1. wurtzite GaAs, +6.75% shear strain between [11-20] and [1-100]: rSCAN energy relative to the unstrained cell 15.47 meV/atom, shear stress 3.194 GPa
2. Ti$_{2}$NBr (P$\bar{6}$m2): MS2 density of states within about 0.2 eV of the Fermi level 0.588 states/eV per atom, mean Fermi velocity 2.708 10⁵ m/s
3. matlockite (PbFCl) (P4/nmm), at 6 GPa: GW (G0W0 from PBE) theoretical smallest direct gap 5.422 eV; vs experimental value: PbFCl (P4/nmm) at ambient pressure: optical gap 4.59 eV (single crystal, transmission edge)
4. NaH$_{2}$OCl (Cmcm), at 3 GPa: GGA-PBEsol lattice constant a 7.719 Å, lattice constant b 7.946 Å, lattice constant c 8.067 Å, density 2.053 g/cm³, mean distance to the nearest neighbour 1.464 Å, shortest distance from O to its first shell of neighbours 0.995 Å
5. ordered Hf$_{0.5}$Ti$_{0.5}$WMo (Imm2), +2% biaxial strain in the (001) plane: AM05 density of states within about 0.2 eV of the Fermi level 0.501 states/eV per atom
6. ZrSiO4 (P21), on the lattice of ZrTiO4: PW91 theoretical smallest direct gap 2.589 eV
7. CuPt-ordered GaP$_{0.5}$As$_{0.5}$: GFN1-xTB (tight binding) elastic constant C44 30.41 GPa, Poisson's ratio (Hill average) 0.273, Vickers hardness (empirical estimate) 5.074 GPa, longitudinal speed of sound in a polycrystal 4.950 km/s, transverse speed of sound in a polycrystal 2.764 km/s, elastic Debye temperature 321.4 K
8. MnNbSi$_{2}$ (P2$_{1}$), +1.6% uniaxial strain along [010], other dimensions held: GGA-PBEsol density of states within about 0.2 eV of the Fermi level 0.681 states/eV per atom, spin polarisation near the Fermi level 2.68 %, largest spin moment on one atom 1.168 μB, energy relative to the unstrained cell 3.637 meV/atom, uniaxial stress, positive in tension 5.206 GPa
9. InPtZn (Imma), +2.4% uniaxial strain along [001]: r²SCAN density of states within about 0.2 eV of the Fermi level 0.280 states/eV per atom
10. PbCdSe$_{2}$ (P4/mmm), at 1.5 GPa: GGA-PBE density of states within about 0.2 eV of the Fermi level 0.167 states/eV per atom, mean Fermi velocity 6.186 10⁵ m/s
11. ordered Mg$_{0.5}$Zn$_{0.5}$O (R3m): GW (G0W0 from PBE) theoretical smallest direct gap 3.433 eV; vs experimental value: Mg0.5Zn0.5O (alloy, P63mc): band gap 4.5 eV (film)
12. ordered NaTa$_{0.5}$Nb$_{0.5}$O$_{3}$ (P4/m), +3% biaxial strain in the (001) plane: GGA-PBE volume 12.9 Å³/atom
13. ordered Sc$_{0.5}$In$_{0.25}$Al$_{0.25}$N (Pmmm), at 15 GPa: DFT-LDA hole mass (harmonic mean over directions) 0.443 m_e
14. wurtzite AlP (P6$_{3}$mc): GFN1-xTB (tight binding) shear modulus (Hill average) 37.04 GPa, Young's modulus (Hill average) 94.19 GPa, elastic constant C11 122.6 GPa, elastic constant C12 48.26 GPa, elastic constant C13 33.94 GPa, elastic constant C33 140.7 GPa
15. NbW$_{2}$MoSe$_{8}$ (Pmm2), +0.75% biaxial strain in the (010) plane: r2SCAN+D3(BJ) energy relative to the unstrained cell 1.597 meV/atom, mean in-plane stress, positive in tension 1.646 GPa
16. GaAl$_{2}$PAs$_{2}$ (I$\bar{4}$m2), at 2 GPa: PET-OMAD-S (machine-learned potential) volume 21.4 Å³/atom
17. Ge$_{2}$SbInTe$_{5}$ (P3m1), on the lattice of Ge2SbGaTe5: rVV10 mean distance to the nearest neighbour 2.982 Å, mean distance from the In site to its 3 nearest neighbours 2.933 Å
18. Ta3TiSi8 (C222), -1.2% uniaxial strain along [010]: LAK volume 14.5 Å³/atom
19. KLaHf$_{2}$O$_{6}$ (Fm$\bar{3}$m), at 3 GPa: GGA-PBE theoretical smallest direct gap 2.724 eV
20. CoPd$_{3}$Ni$_{2}$ (Amm2), +1% biaxial strain in the (001) plane: GGA-PBEsol volume 12.9 Å³/atom
21. ZrNCl (R-3m), -3% biaxial strain in the (0001) plane: HSE theoretical smallest direct gap 3.523 eV; vs experimental value: unstrained ZrNCl (R-3m): smallest direct gap 3.4 eV (at an unstated temperature, by optical absorption)
22. YbMn2SbBi (P3m1), -0.8% uniaxial strain along [0001]: MACE-MPA-0 (machine-learned potential) energy relative to the unstrained cell 0.213 meV/atom, uniaxial stress, positive in tension -0.323 GPa
23. TiO$_{2}$, atomically thin sheet: GGA-PBEsol mean distance to the nearest neighbour 1.962 Å, height between the outermost atoms 1.924 Å, lattice constant a 2.961 Å, mean distance from the O site to its 3 nearest neighbours 1.962 Å
24. Ca$_{4}$NSbBr$_{2}$ (I$\bar{4}$m2), at 2 GPa: GGA-PBEsol change in volume -4.513 %
25. AgCuAu$_{2}$Sn$_{2}$ (Cmcm), +2.4% biaxial strain in the (001) plane: PET-OMat-S (machine-learned potential) volume 20.4 Å³/atom
26. Hf$_{2}$Al$_{3}$C$_{4}$ (P6$_{3}$/mmc), on the lattice of Ti2Al3C4: GGA-PBE density of states within about 0.4 eV of the Fermi level 0.092 states/eV per atom
27. LaPdGa$_{6}$ (P4/mmm), -1.2% biaxial strain in the (110) plane: GGA-PBE strain normal to the (110) plane 1.385 %
28. MgGeN$_{2}$ (R3m): DFT-LDA volume 11.6 Å³/atom
29. ordered Hg$_{0.25}$Zn$_{0.75}$S (P$\bar{4}$m2), -1.2% biaxial strain in the (001) plane: r²SCAN energy relative to the unstrained cell 1.505 meV/atom, mean in-plane stress, positive in tension -0.968 GPa
30. LiNbS$_{2}$ (P3m1): DFT-LDA density of states within about 0.4 eV of the Fermi level 0.333 states/eV per atom
31. ordered Hf$_{0.5}$Zr$_{0.5}$O$_{2}$ (P$\bar{4}$m2): GGA-PBE (remark: doubtful) static permittivity 137.7; vs experimental value: Hf0.5Zr0.5O2 (alloy, Pca21): static permittivity 36 (10 nm film, 1 kHz, zero bias, oxygen-rich (10 s ozone dose), ferroelectric, small-signal capacitance)
32. W$_{4}$CoP (P4/mcc): DFT-LDA theoretical band gap 0.00 eV